Computed values

## ErCl3 (C2/m)
PBE results
lattice constant a: 6.904 Å
lattice constant b: 11.950 Å
cell angle β: 108.17 degrees

## B20 MnSi (P2_13)
vdW-DF2 results
spin moment of Mn: 1.01 μB
measured: ordered moment = 0.4 μB (cubic B20, for Mn, 0 K)

## KB6 (Pm-3m)
r²SCAN+D3 results
lattice constant a: 4.196 Å
measured: a = 4.233 Å (cubic)

## cubic SrTiO3 (Pm-3m)
B3LYP results
calculated band gap: 3.61 eV
measured: band gap = 3.25 eV (cubic perovskite)

## K2FeGe3Se8 (P21)
revPBE results
remark: it relaxed far from the starting structure
calculated least direct gap: 0.32 eV
measured: band gap = 1.95 eV (monoclinic)

## zircon-type LuPO4
LAK results
calculated least direct gap: 6.80 eV
measured: band gap = 8.3 eV

## Zn2MoO4(TeO3) (P2_1), geometry optimized with r2SCAN
G0W0 from r²SCAN results
calculated least direct gap: 5.75 eV

## KCu3S2 (C2/m)
r²SCAN results
lattice constant a: 14.512 Å
lattice constant b: 3.868 Å
lattice constant c: 8.241 Å
cell angle β: 113.11 degrees
measured: a = 14.773, b = 3.946, c = 8.182 Å (single crystal, X-ray diffraction, on the paper's own axes)

## C (Fd-3m)
RPBE results
calculated least direct gap: 5.55 eV
measured: smallest direct gap = 7.3 eV (diamond)

## grossular (Ca3Al2Si3O12)
optB88-vdW results
volume: 10.5 Å³/atom
measured: volume = 10.41 Å³/atom (348 K, diffraction)

## Ba3Ta2Se9 (P2_1/c)
r²SCAN+D3 results
volume: 28.5 Å³/atom
measured: volume = 28.37 Å³/atom (273 K, diffraction)

## Cs2HgCl4 (Pnma)
vdW-DF3-opt2 results
volume: 34.4 Å³/atom
measured: volume = 35.14 Å³/atom (diffraction)

## A15 Zr3Au (Pm-3n)
revPBE results
lattice constant a: 5.552 Å
measured: a = 5.482 Å (A15)

## NaMnF3 (Pnma)
RPBE results
bulk modulus: 52 GPa

## Fe2P-type Pt2Ge
PBEsol results
volume: 15.2 Å³/atom

## TmNi2B2C (I4/mmm)
HSE06 results
volume: 10.4 Å³/atom

## CsAg5Te3 (P4_2/mnm), cell and ions relaxed in r2SCAN+rVV10
LC-ωPBE results
calculated least direct gap: 4.47 eV

## nine-layer rhombohedral BaRuO3
vdW-DF2 results
lattice constant a: 5.917 Å
lattice constant c: 22.290 Å
measured: a = 5.748, c = 21.578 Å (9-layer polytype, synchrotron X-ray powder diffraction)

## spinel MnV2O4
AM05 results
lattice constant a: 8.355 Å
measured: a = 8.522 Å (cubic spinel, 298 K)

## YbTe (Fm-3m)
rev-vdW-DF2 results
lattice constant a: 6.231 Å
measured: a = 6.36 Å

## Ca3WO6 (P21/c)
PBE+U results
calculated least direct gap: 3.63 eV

## fcc Pb, geometry optimized with r2SCAN
RPA results
bulk modulus: 52 GPa
measured: bulk modulus = 41 GPa (approximate)

## skutterudite RhSb3
PBE results
lattice constant a: 9.374 Å
measured: a = 9.232 Å (skutterudite, 298 K)

## Na2In2SiS6 (Cc)
BLYP results
lattice constant a: 12.448 Å
lattice constant b: 8.093 Å
lattice constant c: 12.743 Å
cell angle β: 108.29 degrees